First-principles data

* C [Fd-3m, #227]: DFT-PBE shear modulus (VRH average) 518.5 GPa, Hill Young's modulus EH 1113 GPa, c11 1050 GPa, c12 126.1 GPa, c44 559.9 GPa; vs lab value: shear modulus = 535 GPa (diamond, isotropic average), Young's modulus = 1200 GPa (diamond, natural diamond), C11 = 1076 GPa (diamond, single crystal, 293 K, ultrasonic), C12 = 125 GPa (cubic, single crystal), C44 = 577.4 GPa (cubic, 298 K)
* Ga2Al3P3As2 [R3m], -1.5% biaxial strain in the (0001) plane: GFN1-xTB (tight binding) average volume per atom 21.6 Å3/atom
* TaNbC2 [P-6]: PET-OMAD-S (machine-learned potential) frequency of the lowest Γ-point optical mode (negative values denote imaginary frequencies) 110.1 cm^-1
* TiSnTaS6, freestanding sheet: DFT (LDA) density of electronic states g(E) within roughly 0.2 eV on either side of the Fermi level 0.203 states/eV per atom
* CdCl2 [R-3m, #166], strained +1.5% in shear between [0001] and [1-100]: DFT (LDA) computed minimum direct band gap 3.291 eV; vs lab value: unstrained CdCl2 (R-3m): band gap = 6.4 eV (single crystal, near-normal-incidence reflectance)
* CoNiAl2 [P4/mmm, #123], +1.2% equibiaxial strain in (100): EAM (force field) energy difference ΔE with respect to the unstrained lattice 2.266 meV atom⁻¹, ⟨σ∥⟩ (tension positive) 2.619 GPa
* WAs2 [C2/m, #12], uniaxial strain ε = -1.5% along [100]: PET-OMat-S (machine-learned potential) average volume per atom 17.3 Å3/atom
* GeSiCSn [P3m1, #156]: DFT-PBEsol density of electronic states g(E) within roughly 0.2 eV on either side of the Fermi level 0.209 states/eV per atom
* Li2GeMoO6 [R-3, #148]: PET-MAD-S 1.6 (machine-learned potential) average volume per atom 9.4 Å3/atom
* KLi3GeO4 [P-1], -1.5% biaxial strain in the (001) plane, other dimensions held: PBE0@PBE computed minimum direct band gap 6.347 eV
* ordered Ge0.5Si0.5O2 [Cmmm, #65]: DFT (LDA) (remark: without LO-TO splitting) highest Γ-point phonon frequency 894 cm^-1
* Ca2NiAl3O8 [P2_1, #4]: PBE+U formation energy per atom -2.96 eV per atom
* rock-salt SiC [Fm-3m]: DFT-PBEsol Voigt-Reuss-Hill Poisson ratio ν_VRH 0.171, longitudinal sound velocity vl (polycrystalline) 11.63 km s⁻¹, polycrystalline shear wave velocity 7.331 km s⁻¹, θD from elastic constants 1190 K; vs lab value: SiC (3C, F-43m): Debye temperature = 1200 K; SiC (alpha, P63mc): Poisson's ratio = 0.14 (ceramic, 298 K, hot-pressed); SiC (phase not stated): longitudinal speed of sound = 11.4 km/s (ceramic, sintered, high density plate, ultrasound), transverse speed of sound = 7.52 km/s (ceramic, 293 K, sintered)
* ordered Mg0.5Zn0.5O [P3m1, #156], uniaxial strain ε = +0.75% along [0001]: PET-OMat-S (machine-learned potential) energy difference ΔE with respect to the unstrained lattice 0.262 meV atom⁻¹, uniaxial stress (+ tensile, − compressive) 0.936 GPa
* GeBiSbTe4 [I-4m2, #119]: MACE-MPA-0 (machine-learned potential) frequency of the lowest Γ-point optical mode (negative values denote imaginary frequencies) -93.26 cm^-1
* CrTi5ZrN7 [I4mm, #107]: MACE-MPA-0 (machine-learned potential) shear modulus (VRH average) 123.5 GPa, Hill Young's modulus EH 313.8 GPa, c11 414.7 GPa, c12 183.3 GPa, c13 114.3 GPa, c33 405.5 GPa